Calculated properties

formula  symmetry  case  method  remark  electron work function [eV]  experiment
ordered LiTa0.5Nb0.5N2 (010)  C2/m  4.6 Å film  LDA  -  4.50  -
Ta (elemental tantalum)  -  (001) slab, about 10 Å thick  PBE  -  3.81  -
FeCo (110)  Pm-3m  11.9 Å film  PBEsol  -  4.97  -
LiNiO2 (lithium nickel dioxide)  I41/amd  (001) surface, 6.2 Å film  r²SCAN  -  5.02  -
ordered Ga0.5Al0.5 (10-10)  R-3m  10.0 Å film  PBE  -  4.10  -
oP10-iron tetraboride (010)  -  10.5 Å film  LDA  doubtful  6.06  -
Ti2ZrN3 (110)  I4/mmm  8.7 Å film  PBE  -  2.47  -
vanadium(IV) oxide(B)  C2/m  (001) surface, 12.3 Å film  r²SCAN  -  5.06  VO2 (P21/c): work function 4.81 eV
FeCl2 (iron dichloride)  P42/mnm  (100) surface, 8.9 Å film  PBE  not the ground state  5.68  -
LaAlGe  I41md  (110) surface, 7.6 Å film  r²SCAN  -  3.59  -
BiSnSr2P2 (110)  P4mm  6.3 Å film  PBE  -  3.76  -
TaZrN2 (010)  C2/m  6.1 Å film  LDA  -  3.53  -
epsilon-FeSi  P213  (001) surface, 8.8 Å film  SCAN  -  4.49  -
PtPd5Ge3 (010)  Amm2  11.5 Å film  PBEsol  -  4.76  -
CoNiSi4  R-3m  (11-20) surface, 7.6 Å film  PBE  -  4.94  -
WNbTe4  Cm  free-standing 2D crystal, 1 layer  vdW-DF-C09  -  5.09  -
PbSiC2 (11-20)  R3m  5.1 Å film  PBEsol  -  4.79  -
fcc elemental rhodium (111)  -  10.9 Å film  PBE  -  5.14  work function 5.46 eV (single crystal, (111) face, recommended value from a review of measurements)
SnCu2Au (001)  Cmcm  6.6 Å film  PBEsol  -  4.65  -
CrTiC2 (11-20)  R-3m  8.8 Å film  LDA  doubtful  4.50  -
NbMnC2 (10-10)  P63/mmc  9.8 Å film  PBEsol  doubtful  4.44  -
TaSiC2  -  (11-20) film, about 10 Å thick (on the ordered crystal's own axes), with Hf for the outermost Ta  revPBE  -  2.95  -
4H hexagonal metallic silver (0001)  -  7.2 Å film  RPBE  -  4.26  Ag (phase not stated): work function 4.3 eV (average of many determinations)
MoW2 (110)  Cmme  3.8 Å film  PBE  -  4.18  -
C (carbon)  R-3m  free-standing 2D crystal, 5 layers  HSE06  doubtful  4.35  C (graphene monolayer, P63/mmc): work function 4.41 eV (monolayer, UPS)
In  Im-3m  (111) surface, 5.5 Å film  PBE  -  4.08  In (phase not stated): work function 4.12 eV (polycrystal or average over low-index faces)
MoNb3CN2 (100)  I4mm  10.9 Å film  PBEsol  -  3.63  -
Sn4P3  R-3m  (10-11) surface, 6.9 Å film  PBE+D3  -  4.46  -
Ni2PtFe (110)  Pmmm  4.2 Å film  r²SCAN  -  5.12  -
NbAs2 (niobium diarsenide)  C2/m  (100) surface, 16.3 Å film  PBE  -  4.62  -
Mg6SiSn2  Immm  (001) surface, 21.0 Å film  LDA  -  4.02  -
Au3In2Sb5 (11-20)  R3m  6.7 Å film  PBEsol  -  4.54  -